1. fcc palladium: EAM (force field) isotropic aggregate VP 4.659 km/s, speed of sound (shear waves, polycrystal) 2.028 km/s, Debye temperature derived from elastic moduli 278.2 K; vs expt.: longitudinal speed of sound 4540 m/s, or 4.54 km/s (fcc, 293 K), transverse speed of sound 1900 m/s (fcc), Debye temperature 274 K (bulk value)
2. In4CN3 (Pm-3m, cubic): PET-MAD-S 1.6 (machine-learned potential) isotropic aggregate VP 5.966 km/s, speed of sound (shear waves, polycrystal) 3.298 km/s, Debye temperature derived from elastic moduli 466.8 K
3. rock-salt cadmium(II) sulfide: CHGNet 0.3.0 (machine-learned potential) isotropic aggregate VP 4.094 km/s, speed of sound (shear waves, polycrystal) 1.661 km/s, Debye temperature derived from elastic moduli 203.5 K; vs expt.: CdS (P63mc): longitudinal speed of sound 4.5 km/s (300 K), Debye temperature 216 K (calorimetric, low-temperature limit, T = 0; Mn impurity present); CdS (wurtzite, P63mc): transverse speed of sound 1.84 km/s
4. LiCdBi (F-43m): r2SCAN isotropic aggregate VP 3.069 km/s, speed of sound (shear waves, polycrystal) 1.722 km/s, Debye temperature derived from elastic moduli 190.6 K
5. GdTiO3 (Pm-3m): MACE-MPA-0 (machine-learned potential) isotropic aggregate VP 6.609 km/s, speed of sound (shear waves, polycrystal) 3.200 km/s, Debye temperature derived from elastic moduli 467.5 K
6. gamma-cuprous iodide: PET-OMat-S (machine-learned potential) isotropic aggregate VP 3.161 km/s, speed of sound (shear waves, polycrystal) 1.462 km/s, Debye temperature derived from elastic moduli 161.7 K; vs expt.: longitudinal speed of sound 2.797 km/s (zincblende, single crystal, 300 K, Hill average of single-crystal constants, ultrasonic pulse), Debye temperature 165 K (from elastic constants, from the elastic constants measured by Hanson et al.)
7. B20 cobalt monosilicide (P2_13, cubic), on the lattice of CoGe: PBEsol isotropic aggregate VP 5.950 km/s, speed of sound (shear waves, polycrystal) 3.612 km/s, Debye temperature derived from elastic moduli 520.2 K; vs expt.: unstrained CoSi (B20, P213): Debye temperature 625 K (from elastic constants)
8. arsenic (As) (Pm-3m, cubic): MACE-MPA-0 (machine-learned potential) isotropic aggregate VP 4.806 km/s, speed of sound (shear waves, polycrystal) 2.661 km/s, Debye temperature derived from elastic moduli 323.9 K; vs expt.: As (rhombohedral, R-3m): Debye temperature 285 K (mean value)